{"formula": "V₂CdMg₂O₈", "sg": "Cmce, #64", "xc": "r2SCAN meta-GGA", "ΔH_f [eV atom⁻¹]": -2.56}
{"formula": "Sn₂CdCu₄AgTe₄Se₄", "sg": "P4̄2m, #111", "case": "(001) face", "xc": "DFT (PBEsol)", "specific surface energy [J m-2]": 0.39}
{"formula": "silver iron disulfide (AgFeS₂)", "sg": "I4̄2d, #122", "xc": "r2SCAN meta-GGA", "calculated E_gap [eV]": 0.77, "expt.": "AgFeS2 (I-42d): band gap = 0.88 eV (nanostructure, optical measurements on nanowire ensembles)"}
{"formula": "FeMn₈Ge₇N₁₆", "sg": "P4̄, #81", "xc": "r2SCAN meta-GGA", "maximum local moment m_max [Bohr magnetons]": 3.78, "magnetisation μ_0M [T]": 0.12, "magnitude of the spin polarisation of the Fermi-level density of states [%]": 96, "energy of the lowest non-ferromagnetic order relative to the ferromagnetic state [meV per magnetic atom]": -323}
{"formula": "AlAuDy", "sg": "Pnma, #62", "xc": "r2SCAN meta-GGA", "V/N [Å³/atom]": 20.6}
{"formula": "In₃CdAsSe₄", "sg": "R3m, #160", "xc": "r2SCAN+rVV10", "frequency of the lowest-lying optic mode at the zone centre [cm^-1]": 33, "highest phonon frequency at Γ with the non-analytical term correction [cm^-1]": 239, "largest eigenvalue of the static dielectric tensor": 9.8}
{"formula": "TaTiO₄", "sg": "Cmm2, #35", "xc": "r2SCAN meta-GGA", "ΔH_f [eV atom⁻¹]": -3.15}
{"formula": "CuI", "sg": "P-3m1", "xc": "HSE06+D3", "magnetic moment [Bohr magnetons per atom]": 0.00}
{"formula": "GaInLiAsS₂", "sg": "Imm2, #44", "xc": "r2SCAN meta-GGA", "magnetic moment [Bohr magnetons per atom]": 0.00}
{"formula": "AlCr₂B₂ MAB phase", "xc": "r2SCAN meta-GGA", "ΔH_f [eV atom⁻¹]": -0.39}
{"formula": "SnSiSe₄", "sg": "I4̄, #82", "xc": "r2SCAN meta-GGA", "ΔH_f [eV atom⁻¹]": -0.46}
{"formula": "TiZr₃O₈", "sg": "I4̄2m, #121", "xc": "r2SCAN meta-GGA", "magnetic moment [Bohr magnetons per atom]": 0.00}